First-principles data

| Formula | Space group | Case | Method | Remark | Result | lab value |
|---|---|---|---|---|---|---|
| cubic Cs2GeF6 | Fm-3m, cubic | constrained to the Cs2SiF6 lattice | HSE06@PBE | - | theoretical band-gap energy 8.8 eV | - |
| cubic W | Fm-3m, cubic | - | PBE | - | average v_F 4.628 10⁵ m/s | - |
| hexagonal Hg | P6/mmm, hexagonal | -0.8% uniaxial strain parallel to [0001] | r2SCAN | - | length of lattice vector a 5.457 Å; lattice constant c 3.177 Å; D_calc 12.20 g cm⁻³; ⟨d_NN⟩ 3.160 Å; distance from mercury to the closest atom in its first coordination shell 3.151 Å; longest Hg bond length in the first coordination shell 3.529 Å | unstrained Hg (solid, R-3m): density = 14.193 g/cm³ (solid at melting point) |
| orthorhombic Sn2Se3Te | Pmn21, orthorhombic | - | LDA | - | theoretical band-gap energy 0.0 eV | - |
| rhombohedral Li2TaNbO6 (lithium tantalum niobium oxide) | R-3, rhombohedral | -3.6% uniaxial strain parallel to [0001] | rSCAN | doubtful | electron effective mass 0.65 m₀ | - |
| monoclinic Sc5AlN6 (scandium aluminum nitride) | C2/m, monoclinic | -1% uniaxial strain parallel to [100] | SevenNet-0+D3(BJ) (machine-learned potential) | - | cell volume per atom 11 Å3/atom | - |
| NaGaSSe | - | nanosheet | PBE | - | average DOS within approximately ±0.2 eV of the Fermi level 1.387 states/eV per atom | - |
| tetragonal BaO2 | - | +2% biaxial strain in (110), no Poisson relaxation | PBE | without LO-TO splitting | highest-frequency Γ mode without LO–TO splitting 867 cm^-1 | unstrained BaO2 (I4/mmm): highest zone-centre phonon = 843 cm⁻¹ (powder, Raman) |
| monoclinic Ge4SSe2Te | Pm, monoclinic | - | HSE06@PBE | - | theoretical minimum vertical band gap 1.049 eV | - |
| tetragonal CdHgSTe | P4/mmm, tetragonal | - | PET-MAD-S 1.6 (machine-learned potential) | - | compression modulus 62 GPa | - |
| rhombohedral HfZrC2 (hafnium zirconium carbide) | R-3m, rhombohedral | - | SevenNet-l3i5 (machine-learned potential) | - | cell volume per atom 13 Å3/atom | - |
| cubic LiSrZrNbO6 | F-43m, cubic | - | LDA | - | cell volume per atom 13 Å3/atom | - |
| LiSbO2 | C2/c | - | PBEsol | doubtful | m_h* (harmonic average over directions) 1.093 m₀ | - |
| orthorhombic Lu-Hf-Nb-Al compound LuHfNbAl | Pmm2, orthorhombic | - | PET-OMat-S (machine-learned potential) | - | compression modulus 91 GPa | - |
| monoclinic Sn4AsF4Cl | Cm, monoclinic | under 1.5 GPa pressure | rev-vdW-DF2 | - | cell volume per atom 20 Å3/atom | - |
| hexagonal close-packed Ru | - | +2% biaxial strain in (0001), no Poisson relaxation | PBEsol | - | frequency of the lowest Γ-point optical mode (negative values denote imaginary frequencies) 198.5 cm^-1 | - |
| monoclinic W3MoSe5Te3 | Pm, monoclinic | - | PBE | doubtful: it includes the strain energy of another functional's geometry | formation energy from the elements -0.3 eV atom⁻¹ | - |
| rhombohedral KSbN2O8 | R-3, rhombohedral | - | PBEsol0 | - | theoretical band-gap energy 4.5 eV | - |
| VMnAg5 | Cm | - | PET-OMat-S (machine-learned potential) | not the ground state | compression modulus 86 GPa | - |
| tetragonal SrC2 | - | -1.5% uniaxial strain parallel to [110] | PBEsol | - | energy difference ΔE with respect to the unstrained lattice 1.298 meV atom⁻¹; uniaxial stress (tension positive) -1.507 GPa | - |
| tetragonal BaSrTi2O6 (barium strontium titanium oxide) | P4/mmm, tetragonal | strained +3% in shear between [110] and [001] | PBEsol | - | theoretical band-gap energy 1.8 eV | Ba0.5Sr0.5TiO3 (alloy, Pm-3m): optical gap = 3.2 eV (film, spin-coated at 8000 rpm on Si, annealed at 850 C, Tauc plot from reflectance) |
| Nb | Im-3m | - | MEAM (force field) | - | cell volume per atom 18 Å3/atom | volume = 18.56 Å³/atom (diffraction) |
| monoclinic PdNi3Ge2Si2 | Pm, monoclinic | - | PBEsol | - | average DOS within approximately ±0.2 eV of the Fermi level 0.339 states/eV per atom | - |
| CdI2-type HfS2 | - | +2% uniaxial strain parallel to [1-100] | PBE+D3(BJ) | - | m_h* (harmonic average over directions) 0.666 m₀; energy difference ΔE with respect to the unstrained lattice 3.622 meV atom⁻¹; uniaxial stress (tension positive) 2.665 GPa | - |
| orthorhombic Ba3Ti2ZrO9 (barium titanium zirconium oxide) | Cmmm, orthorhombic | - | WC | - | electron effective mass 0.58 m₀ | - |
| CoAg | R-3m | spins alternating (10-11) planes | PBEsol | - | cell volume per atom 14 Å3/atom | - |
| HgZn2SeTe2 | P3m1 | - | PBEsol | without LO-TO splitting | highest-frequency Γ mode without LO–TO splitting 192 cm^-1 | - |
| monoclinic Ge4SSe3 | Pm, monoclinic | biaxially strained by -0.8% in the (001) plane | rev-vdW-DF2 | - | energy difference ΔE with respect to the unstrained lattice 1.063 meV atom⁻¹; mean biaxial stress (tension positive) -0.844 GPa | - |
| delafossite CuInO2 | R-3m | -3% uniaxial strain along [0001] | PET-OMat-S+D3(BJ) (machine-learned potential) | - | frequency of the lowest Γ-point optical mode (negative values denote imaginary frequencies) 130.5 cm^-1 | - |
| trigonal Co-Pd-Ni compound Co3Pd5Ni2 | P3m1, trigonal | uniaxial [11-20] strain of +3%, laterally clamped | PBE | - | average DOS within approximately ±0.2 eV of the Fermi level 1.397 states/eV per atom; spin polarisation near the Fermi level -68.56 %; maximum atom-resolved spin moment 2.037 Bohr magnetons; energy difference ΔE with respect to the unstrained lattice 9.203 meV atom⁻¹; uniaxial stress (tension positive) 6.963 GPa | - |
| orthorhombic La2BiAl3O9 (lanthanum bismuth aluminum oxide) | Cmmm, orthorhombic | - | PBE0@PBE | doubtful: the step to a band edge, which was taken from another method's bands, may not hold here | theoretical minimum vertical band gap 5.786 eV | - |
| NbW2S6 (niobium tungsten sulfide) | - | nanosheet, biaxial in-plane strain ε = +2% | PBEsol | - | ⟨d_NN⟩ 2.414 Å; thickness between the outermost atoms 3.083 Å; distance from tungsten to the closest atom in its first coordination shell 2.406 Å; longest W bond length in the first coordination shell 2.419 Å | - |